DFT results

With GGA-PBE, we obtain for LaYAl2O6 (R32, no. 155) a theoretical density of 5.813 g/cm3, a ⟨d_NN⟩ of 2.003 angstrom, a cell parameter a of 5.362 angstrom, a unit-cell parameter c of 13.00 angstrom, an average distance d_avg from La to the 12 nearest atoms of 2.686 angstrom and an average distance d_avg from Y to the 12 nearest atoms of 2.679 angstrom.
Calculations on ZnCdO2 (P4/mmm) with GGA-PBEsol yield a theoretical density of 7.505 g/cm3, a ⟨d_NN⟩ of 2.259 angstrom, an average distance d_avg from Cd to the 6 nearest atoms of 2.264 angstrom and an average distance d_avg from Zn to the 6 nearest atoms of 2.264 angstrom.
Calculations on CuGaW2O8 (C2/c, no. 15) with r²SCAN yield a theoretical density of 8.068 g/cm3, a ⟨d_NN⟩ of 1.884 angstrom, a cell parameter a of 9.227 angstrom, a cell parameter along the b axis of 11.37 angstrom, a unit-cell parameter c of 4.935 angstrom and a β angle of the conventional unit cell of 90.66 deg.
With GGA-PBE, we obtain for GeNi2O4 (Fd-3m) a theoretical density of 5.869 g/cm3, a ⟨d_NN⟩ of 1.887 angstrom, a cell parameter a of 8.315 angstrom and an average distance d_avg from Ge to the 4 nearest atoms of 1.813 angstrom. Experiment gives it a = 8.218 Å (powder XRD).
With GGA-PBE, we obtain for K4AgAuBi2 (C2/m, no. 12) a theoretical density of 4.979 g/cm3, a ⟨d_NN⟩ of 3.221 angstrom, a cell parameter a of 8.255 angstrom, a cell parameter along the b axis of 10.79 angstrom, a unit-cell parameter c of 6.581 angstrom and a β angle of the conventional unit cell of 90.56 deg.
With GGA-PBEsol, we obtain for Si6GeCSn4 (C2, no. 5) a theoretical density of 4.494 g/cm3, a ⟨d_NN⟩ of 2.325 angstrom, a cell parameter a of 5.649 angstrom, a cell parameter along the b axis of 16.84 angstrom, a unit-cell parameter c of 5.654 angstrom and a β angle of the conventional unit cell of 90.30 deg.
Calculations on Ni2RuAl3 (P-3m1, no. 164) with GGA-PBE yield a theoretical density of 6.556 g/cm3, a ⟨d_NN⟩ of 2.526 angstrom, a cell parameter a of 4.143 angstrom, a unit-cell parameter c of 5.101 angstrom, an average distance d_avg from Ru to the 8 nearest atoms of 2.552 angstrom and an average distance d_avg from Ni to the 8 nearest atoms of 2.537 angstrom.
Calculations on Sn3SiC4 (P-43m, no. 215) with r²SCAN yield a theoretical density of 6.214 g/cm3, a ⟨d_NN⟩ of 2.022 angstrom, a cell parameter a of 4.870 angstrom, an average distance d_avg from Sn to the 4 nearest atoms of 2.175 angstrom and an average distance d_avg from Si to the 4 nearest atoms of 1.930 angstrom.
With GGA-PBEsol, we obtain for Cd5ZnP2Bi2 (Cmmm, no. 65) a theoretical density of 6.804 g/cm3, a ⟨d_NN⟩ of 2.586 angstrom, a cell parameter a of 8.684 angstrom, a cell parameter along the b axis of 8.950 angstrom, a unit-cell parameter c of 6.954 angstrom and an average distance d_avg from Bi to the 6 nearest atoms of 2.976 angstrom.
Calculations on SrCa3Sc2Ru2O12 (R3) with GGA-PBE yield a theoretical density of 4.605 g/cm3, a ⟨d_NN⟩ of 2.062 angstrom, a cell parameter a of 5.636 angstrom, a unit-cell parameter c of 27.21 angstrom, an average distance d_avg from Sr to the 12 nearest atoms of 2.833 angstrom and an average distance d_avg from Ca to the 12 nearest atoms of 2.818 angstrom.
Calculations on Zr4CuAuSe8 (F-43m) with GGA-PBEsol yield a theoretical density of 6.401 g/cm3, a ⟨d_NN⟩ of 2.507 angstrom, a cell parameter a of 10.93 angstrom, an average distance d_avg from Cu to the 4 nearest atoms of 2.375 angstrom and an average distance d_avg from Au to the 4 nearest atoms of 2.495 angstrom.
Calculations on InGa3P2Sb2 (Fmm2, no. 42) with GGA-PBEsol yield a theoretical density of 5.143 g/cm3, a ⟨d_NN⟩ of 2.480 angstrom, a cell parameter a of 8.269 angstrom, a cell parameter along the b axis of 8.338 angstrom, a unit-cell parameter c of 11.79 angstrom and an average distance d_avg from In to the 4 nearest atoms of 2.666 angstrom.
Calculations on Al3InN4 (P-43m) with GGA-PBEsol yield a theoretical density of 4.512 g/cm3, a ⟨d_NN⟩ of 1.939 angstrom, a cell parameter a of 4.525 angstrom, an average distance d_avg from In to the 4 nearest atoms of 2.110 angstrom and an average distance d_avg from Al to the 4 nearest atoms of 1.914 angstrom.
Calculations on Sn2GeSi5 (Pm, no. 6) with GGA-PBE yield a theoretical density of 3.849 g/cm3, a ⟨d_NN⟩ of 2.424 angstrom, a cell parameter a of 5.806 angstrom, a cell parameter along the b axis of 4.091 angstrom, a unit-cell parameter c of 8.183 angstrom and a β angle of the conventional unit cell of 90.05 deg.
Calculations on cubic double perovskite barium zinc tungstate with r²SCAN yield a theoretical density of 7.639 g/cm3, a ⟨d_NN⟩ of 2.143 angstrom, a cell parameter a of 8.138 angstrom and an average distance d_avg from Ba to the 12 nearest atoms of 2.879 angstrom. When it is measured, a = 8.118 Å (diffraction).
Calculations on Si7Ge (R3) with r²SCAN yield a theoretical density of 3.002 g/cm3, a ⟨d_NN⟩ of 2.330 angstrom, a cell parameter a of 9.448 angstrom, a unit-cell parameter c of 5.779 angstrom, an average distance d_avg from Si to the 4 nearest atoms of 2.382 angstrom and an average distance d_avg from Ge to the 4 nearest atoms of 2.420 angstrom.
Calculations on In3GaSe4 (I422) with GGA-PBEsol yield a theoretical density of 5.986 g/cm3, a ⟨d_NN⟩ of 2.789 angstrom, an average distance d_avg from In to the 4 nearest atoms of 2.846 angstrom and an average distance d_avg from Ga to the 4 nearest atoms of 3.303 angstrom.
With GGA-PBE, we obtain for Y3NbO7 (Cmcm, no. 63) a theoretical density of 5.363 g/cm3, a ⟨d_NN⟩ of 2.096 angstrom, a cell parameter a of 10.59 angstrom, a cell parameter along the b axis of 7.351 angstrom, a unit-cell parameter c of 7.504 angstrom and an average distance d_avg from Y to the 4 nearest atoms of 2.295 angstrom.
With GGA-PBE, we obtain for NdMn6Si3Ge3 (P3m1, no. 156) a theoretical density of 7.037 g/cm3, a ⟨d_NN⟩ of 2.502 angstrom, a cell parameter a of 5.124 angstrom, a unit-cell parameter c of 8.055 angstrom, an average distance d_avg from Ge to the 6 nearest atoms of 2.548 angstrom and an average distance d_avg from Si to the 6 nearest atoms of 2.541 angstrom.
With r²SCAN, we obtain for Mg3ZnF8 (Immm, no. 71) a theoretical density of 3.644 g/cm3, a ⟨d_NN⟩ of 1.988 angstrom, a cell parameter a of 6.134 angstrom, a cell parameter along the b axis of 6.561 angstrom, a unit-cell parameter c of 6.574 angstrom and an average distance d_avg from Mg to the 6 nearest atoms of 1.992 angstrom.
Calculations on AlGa3N4 (P-43m, no. 215) with GGA-PBEsol yield a theoretical density of 5.446 g/cm3, a ⟨d_NN⟩ of 1.915 angstrom, a cell parameter a of 4.466 angstrom, an average distance d_avg from Ga to the 4 nearest atoms of 1.947 angstrom and an average distance d_avg from Al to the 4 nearest atoms of 1.895 angstrom.
Calculations on lead aluminate (Ama2, no. 40) with GGA-PBEsol yield a theoretical density of 5.437 g/cm3, a ⟨d_NN⟩ of 1.838 angstrom, a cell parameter a of 8.466 angstrom, a cell parameter along the b axis of 9.211 angstrom, a unit-cell parameter c of 5.094 angstrom and an average distance d_avg from Al to the 4 nearest atoms of 1.765 angstrom. Experiment gives PbAl2O4 (Ama2) a = 8.458, b = 9.234, c = 5.07 Å (diffraction, on the paper's own axes). Experiment gives PbAl2O4 (P21) a density of 5640 kg/m³.
Calculations on AlInGa6Sb8 (F-43m, no. 216) with r²SCAN yield a theoretical density of 5.358 g/cm3, a ⟨d_NN⟩ of 2.671 angstrom, a cell parameter a of 12.39 angstrom, an average distance d_avg from Al to the 4 nearest atoms of 2.688 angstrom and an average distance d_avg from In to the 4 nearest atoms of 2.772 angstrom.
With GGA-PBEsol, we obtain for Pd4GeSi3 (Pm) a theoretical density of 8.137 g/cm3, a ⟨d_NN⟩ of 2.440 angstrom, a cell parameter a of 5.591 angstrom, a cell parameter along the b axis of 3.477 angstrom, a unit-cell parameter c of 6.115 angstrom and a β angle of the conventional unit cell of 90.04 deg.